Simulation summary

HSE06@PBE run on Zn2HgCdS4 (P3m1), P = 4 GPa finished: calculated band-gap energy = 1.73 eV
revPBE run on VFe (Pm-3m), -1.5% biaxial strain in the (001) plane, other dimensions held finished: net magnetization = 0.40 μB/atom [observed: unstrained VFe (Pm-3m): saturation moment per atom = 0.41 μB (saturation magnetisation)]
DFT-PBE run on PbSe, sheet finished: electron affinity (EA) = 3.24 eV
DFT-PBE run on W2Se3Te (P3m1), +2.4% axial strain in the [1-100] direction finished: calculated smallest direct gap = 1.002 eV
PET-MAD-S 1.6 (machine-learned potential) run on Al3Ga3Au2Ir2 (Pm) finished: formation energy = -0.54 eV/atom
DFT (LDA) run on Ge2Si3 (C2/m) (remark: doubtful: it includes the strain energy of another functional's geometry) finished: formation energy = 0.01 eV/atom
rev-vdW-DF2 run on MoWS2Se2 (P3m1), +2.4% (0001) biaxial strain finished: elastic strain energy = 16.33 meV/atom, mean in-plane stress (negative in compression) = 5.416 GPa
PBE+D3(BJ) run on Ga2SeS (P3m1) finished: volume per atom = 23.1 Å3/atom
DFT-PBEsol run on InScYN3 (I4mm) finished: reciprocal of the direction-averaged inverse hole effective mass = 0.360 mₑ, G_VRH = 109.2 GPa, aggregate Young's modulus Y (VRH) = 270.8 GPa, elastic stiffness coefficient c11 = 337.2 GPa, elastic stiffness coefficient c12 = 69.60 GPa
PET-OMat-S (machine-learned potential) run on VAlC2 (P3m1) finished: formation energy = 0.13 eV/atom
DFT (LDA) run on cubic tungstic oxide, -2% (110) biaxial strain finished: elastic strain energy = 16.50 meV/atom, mean in-plane stress (negative in compression) = -10.21 GPa
DFT-PBEsol run on nitratine (NaNO3) (R-3c), at 6 GPa finished: unit-cell parameter a = 4.995 Å, cell length c = 14.87 Å, crystallographic density Dx = 2.635 g cm⁻³, average distance from each atom to its closest neighbor = 1.459 Å, minimum distance from O to its nearest neighbors = 1.256 Å, maximum distance from O to its first-shell neighbors = 1.256 Å [observed: NaNO3 (R-3c) at ambient pressure: density = 2.27 g/cm³ (293 K); NaNO3 (soda niter (calcite type), R-3c) at ambient pressure: a = 5.07, c = 16.829 Å (298 K, X-ray diffraction)]